Task: estimate the HSE06@PBE result for SiC [R-3m] (+1.6% uniaxial strain along [11-20], other dimensions held).
Answer: calculated minimum direct band gap 2.730 eV
In the lab, unstrained SiC (3C, F-43m) shows a smallest direct gap of 6.0 eV (298 K).

Q: What does GGA-PBEsol give for ZrSi2O6 [C2] (uniaxial strain ∥ [010]: +3.6%)?
A: The strain energy is 2.341 meV atom⁻¹ and the tension-positive uniaxial stress is 1.488 GPa.

Task: estimate the GGA-PBE result for Ag5CuGaSn [Pmm2].
Answer: maximum first-shell bond length around gallium 2.987 Å

Task: estimate the GGA-PBEsol result for Ga5AlP6 [Cm] (shear strain of +2.25% between the [001] and [010] directions).
Answer: strain energy 1.845 meV atom⁻¹ and stress in shear 1.236 GPa

Q: What does PET-OMat-S (machine-learned potential) give for SrTiNi2Zn [Amm2] (+1% (001) biaxial strain)?
A: The strain energy is 0.897 meV atom⁻¹ and the mean in-plane stress σ∥ (positive = tensile) is 0.747 GPa.

Task: estimate the CHGNet 0.3.0 (machine-learned potential) result for B2 ScRu (+1.5% (001) biaxial strain).
Answer: average volume per atom 17 Å³/atom
As measured, unstrained ScRu (Pm-3m) has a volume of 16.43 Å³/atom (diffraction).

Q: What does LDA (VWN) give for nickel [Fm-3m]?
A: The mean density of states in a window of roughly ±0.2 eV centred on EF is 1.680 states/eV per atom, the average Fermi velocity is 2.824 10⁵ m/s, the spin polarisation of the electronic states near the Fermi level is -79.01 % and the maximum local spin moment is 0.633 μ_B.
When Ni (Fm-3m) is measured, the ordered moment is 0.6 μB (fcc, for Ni, 0 K, neutron diffraction).

Q: What does SCAN give for Cd2STe [R-3m]?
A: The calculated band gap is 0.0 eV.

Task: estimate the LDA result for HfNb2O6 [P-3m1] (remark: doubtful: it includes the strain energy of another functional's geometry).
Answer: E_f -3.2 eV per atom

Q: What does SCAN give for HgMg2Se3 [P-3m1] (remark: doubtful: it includes the strain energy of another functional's geometry)?
A: The E_f is -0.9 eV per atom.

Q: What does GGA-PBEsol give for Li2TaNbO6 [R-3]?
A: The electron effective mass m* is 0.61 m0.

Q: What does r²SCAN give for HfTa2Mo2C5 [C2/m] (+4.5% shear strain between [100] and [010])?
A: The mean density of states in a window of roughly ±0.2 eV centred on EF is 0.293 states/eV per atom.

Q: What does GGA-PBEsol give for ScGaN2O8 [P-4]?
A: The lowest ω_opt(Γ) (< 0 if imaginary) is -39.23 1/cm.

Task: estimate the GGA-PBE result for CdHfSi2O7 [C2].
Answer: electron effective mass m* 0.49 m0

Q: What does rev-vdW-DF2 give for Mn2PI [P3m1] (remark: not the ground state)?
A: The average volume per atom is 26 Å³/atom.

Q: What does GGA-PBE give for MgCdIn4O8 [F-43m] (uniaxial strain ∥ [110]: -3%)?
A: The electron effective mass m* is 0.20 m0.